Computed values

DFT-r2SCAN run on Ga2CuIr2FeTi2 (P-4m2, tetragonal) finished: atomic volume = 14 Å^3/atom
rev-vdW-DF2 run on W3MoTe8 (Imm2, orthorhombic), -1% biaxial strain parallel to (010) finished: atomic volume = 25 Å^3/atom
DFT-HSE06 run on V2Ba3O8 (R-3m, rhombohedral), +2% biaxial strain parallel to (0001) finished: atomic volume = 16 Å^3/atom; vs experimental value: unstrained V2Ba3O8 (R-3m): volume 15.70 Å³/atom (diffraction)
PET-OMat-S (machine-learned potential) run on IrTa4 (I4/m, tetragonal) finished: atomic volume = 17 Å^3/atom
DFT-r2SCAN run on PdCo4Mn (P3m1, trigonal) (remark: doubtful) finished: atomic volume = 12 Å^3/atom
DFT-r2SCAN run on Al4Ir5Hf (P4/mmm, tetragonal) finished: atomic volume = 14 Å^3/atom
PET-OMat-S (machine-learned potential) run on Co3FeSi2 (Cm, monoclinic), ordered Cm structure with 38% unlike-atom pairs finished: atomic volume = 11 Å^3/atom
PET-OMat-S (machine-learned potential) run on Ga3Co2Zr3 (P-62m, hexagonal) finished: atomic volume = 17 Å^3/atom
PET-OMat-S (machine-learned potential) run on Ga6Mo (Fm-3m, cubic) finished: atomic volume = 17 Å^3/atom
PET-OMAD-S (machine-learned potential) run on BaCaLi2Bi4 (Imma) finished: atomic volume = 29 Å^3/atom
DFT-r2SCAN run on alpha-AgSbS2 (C2/c, monoclinic), +2.4% biaxial strain parallel to (100) finished: atomic volume = 25 Å^3/atom; vs experimental value: unstrained AgSbS2 (C2/c): volume 23.17 Å³/atom (diffraction)
DFT-PBEsol run on Ti5In4Ga (P4/mmm) finished: atomic volume = 18 Å^3/atom
PET-MAD-S 1.6 (machine-learned potential) run on NaSrSb (P63/mmc), -0.5% uniaxial strain along [1-100] finished: atomic volume = 32 Å^3/atom
SevenNet-0+D3(BJ) (machine-learned potential) run on ZrSi3S8 (P-3m1, trigonal) finished: atomic volume = 20 Å^3/atom
DFT (LDA) run on antifluorite Mg2Ge (Fm-3m, cubic) finished: atomic volume = 21 Å^3/atom
DFT-PBEsol run on BiBaSe2F (P4/nmm, tetragonal), +1.5% uniaxial strain parallel to [110] finished: atomic volume = 27 Å^3/atom
DFT-r2SCAN run on Zn2AuLiGe (I4mm, tetragonal) finished: atomic volume = 17 Å^3/atom
DFT-r2SCAN run on CrGa2TeO8 (Cmmm, orthorhombic), +1.2% biaxial strain parallel to (001) finished: atomic volume = 10 Å^3/atom
GFN1-xTB (tight binding) run on anti-rutile Ti2N, -1.2% biaxial strain parallel to (100) finished: atomic volume = 12 Å^3/atom; vs experimental value: unstrained Ti2N (P42/mnm): volume 12.37 Å³/atom (diffraction)
OFR2 run on AlCo2Mn (Fm-3m, cubic) finished: atomic volume = 11 Å^3/atom
DFT-PBEsol run on vacancy-ordered double perovskite SnCs2Br6 finished: atomic volume = 35 Å^3/atom
PET-OMat-S (machine-learned potential) run on RuCoPbO6 (P312), -2.25% uniaxial strain along [0001] finished: atomic volume = 12 Å^3/atom
DFT-r2SCAN run on SnFe2Zr (Fm-3m, cubic) finished: atomic volume = 15 Å^3/atom
SevenNet-l3i5 (machine-learned potential) run on Cd4Au (I4/m, tetragonal) finished: atomic volume = 21 Å^3/atom